We ran GGA-PBEsol on ZrTi3O8 (space group Cm) and found that its unit-cell edge length a is 10.57 Å, its lattice parameter b is 3.838 Å, its unit-cell parameter c is 7.649 Å, its crystal density is 4.158 g/cc, its mean distance to the closest neighbouring atom is 1.930 Å and its β (conventional cell) is 110.9 deg.

When tin incorporated on the arsenic sublattice in ordered Mg0.5Cd0.5SiAs2 (space group I-4) (site fraction 1/20) is calculated with r²SCAN, the unit-cell edge length a is 5.942 Å, the unit-cell parameter c is 10.86 Å, the average nearest-neighbor distance at the 4-coordinate dopant site is 2.668 Å and the atomic volume change ΔΩ/Ω0 is 1.415 %.

We ran PBE+D3(BJ) on ordered In0.5Ga0.5Se (space group R3m) (ε_biaxial = +2%, strain plane (0001) in the ordered-cell basis) and found that its unit-cell edge length a is 3.971 Å and its unit-cell parameter c is 23.99 Å.

We ran GGA-PBE on cadmium incorporated on the silver sublattice in Mg2AgZn (space group Fm-3m) (site fraction 1/8) and found that its unit-cell edge length a is 6.659 Å, its average nearest-neighbor distance at the 8-coordinate dopant site is 2.940 Å and its atomic volume change ΔΩ/Ω0 is 0.862 %.

When oxygen incorporated on the hydrogen sublattice in fcc ScH2 (3.12% O doping) is calculated with r²SCAN, the unit-cell edge length a is 4.788 Å, the average nearest-neighbor distance at the 4-coordinate dopant site is 2.063 Å and the atomic volume change ΔΩ/Ω0 is 1.038 %.

When Ni substituting for Zn in BaCuZnAs2 (space group I-4m2) (20% Ni) is calculated with GGA-PBE, the unit-cell edge length a is 4.161 Å, the average nearest-neighbor distance at the 4-coordinate dopant site is 2.348 Å and the atomic volume change ΔΩ/Ω0 is -1.002 %.

We ran r²SCAN on titanium incorporated on the zirconium sublattice in Zr2CS MAX phase (site fraction 1/16) and found that its unit-cell edge length a is 3.417 Å, its unit-cell parameter c is 12.14 Å, its average nearest-neighbor distance at the 3-coordinate dopant site is 2.223 Å and its atomic volume change ΔΩ/Ω0 is -1.059 %.

We ran GGA-PBE on CdSnTe3 (space group R3m) and found that its unit-cell edge length a is 4.394 Å, its unit-cell parameter c is 27.70 Å, its crystal density is 6.605 g/cc, its mean distance to the closest neighbouring atom is 3.007 Å and its shortest interatomic distance is 2.920 Å.

When niobium incorporated on the tungsten sublattice in MgZn2-type W2Ni3Si (8.33% Nb doping) is calculated with GGA-PBE, the unit-cell edge length a is 4.760 Å, the unit-cell parameter c is 7.560 Å, the average nearest-neighbor distance at the 16-coordinate dopant site is 2.808 Å and the atomic volume change ΔΩ/Ω0 is 0.558 %.

We ran GGA-PBE on bismuth incorporated on the silicon sublattice (site 4 of 7) in ordered Sn0.125Si0.875C (space group Cm) (14.3% Bi doping) and found that its unit-cell edge length a is 22.15 Å, its lattice parameter b is 3.223 Å, its unit-cell parameter c is 5.651 Å, its average nearest-neighbor distance at the 4-coordinate dopant site is 2.274 Å and its atomic volume change ΔΩ/Ω0 is 9.174 %.

When KVH3 (space group Pm-3m) is calculated with r²SCAN, the unit-cell edge length a is 3.885 Å.

When sulfur incorporated on the phosphorus sublattice in CdPSe3 (space group R-3) (12.5% S doping) is calculated with r²SCAN+D3(BJ), the unit-cell edge length a is 6.547 Å, the unit-cell parameter c is 19.99 Å, the average nearest-neighbor distance at the 4-coordinate dopant site is 2.348 Å and the atomic volume change ΔΩ/Ω0 is 0.204 %.

We ran PBE+D3(BJ) on CrO3 (space group Ama2) and found that its unit-cell edge length a is 5.749 Å, its lattice parameter b is 8.478 Å and its unit-cell parameter c is 4.783 Å. When CrO3 (Ama2) is measured, a = 5.74 Å (oC16, on the paper's own axes).

We ran GGA-PBEsol on K3BiO3 (space group P2_13) and found that its unit-cell edge length a is 8.355 Å.

We ran GGA-PBEsol on SiGe (space group Imm2) (under -1% of biaxial strain in the (001) plane ({100} on the underlying tetragonal axes)) and found that its unit-cell edge length a is 3.877 Å, its lattice parameter b is 6.706 Å and its unit-cell parameter c is 6.868 Å.

When tantalum incorporated on the niobium sublattice in NbNiAl2 (space group I-4m2) (11.1% Ta doping) is calculated with GGA-PBEsol, the unit-cell edge length a is 3.778 Å, the unit-cell parameter c is 8.071 Å, the average nearest-neighbor distance at the 12-coordinate dopant site is 2.718 Å and the atomic volume change ΔΩ/Ω0 is -0.035 %.

When sulfur incorporated on the bromine sublattice in ordered TiNCl0.5Br0.5 (space group Pmm2) (site fraction 1/4) is calculated with PBE+D3(BJ), the unit-cell edge length a is 3.246 Å, the lattice parameter b is 3.940 Å, the unit-cell parameter c is 8.049 Å, the average nearest-neighbor distance at the 2-coordinate dopant site is 2.409 Å and the atomic volume change ΔΩ/Ω0 is -0.924 %.

We ran GGA-PBEsol on V2CO (space group R-3m) and found that its unit-cell edge length a is 2.925 Å, its unit-cell parameter c is 14.59 Å, its crystal density is 5.985 g/cc, its mean distance to the closest neighbouring atom is 2.033 Å and its shortest interatomic distance is 1.980 Å.

When YTaW4 (space group F-43m) is calculated with GGA-PBEsol, the unit-cell edge length a is 7.584 Å.

When 3R-CuInO2 is calculated with GGA-PBEsol, the unit-cell edge length a is 3.309 Å, the unit-cell parameter c is 17.26 Å, the crystal density is 6.404 g/cc, the mean distance to the closest neighbouring atom is 1.910 Å and the shortest interatomic distance is 1.819 Å. When it is measured, a = 3.292, c = 17.388 Å (delafossite).

When BaPtSi (space group P2_13) is calculated with GGA-PBE, the unit-cell edge length a is 6.723 Å. Measurements on it find a = 6.639 Å (powder X-ray diffraction).

When TiNbMoSi6 (space group P2) is calculated with r²SCAN, the unit-cell edge length a is 4.709 Å, the lattice parameter b is 6.504 Å and the unit-cell parameter c is 4.718 Å.

We ran GGA-PBEsol on molybdenum incorporated on the tantalum sublattice in TiTaAl2 (space group Pmmm) (site fraction 1/8) and found that its unit-cell edge length a is 2.800 Å, its lattice parameter b is 4.081 Å, its unit-cell parameter c is 5.581 Å, its average nearest-neighbor distance at the 12-coordinate dopant site is 2.809 Å and its atomic volume change ΔΩ/Ω0 is -0.593 %.

When ordered Cd0.5Hg0.5Te (space group P-4m2) is calculated with r²SCAN, the unit-cell edge length a is 4.646 Å and the unit-cell parameter c is 6.558 Å.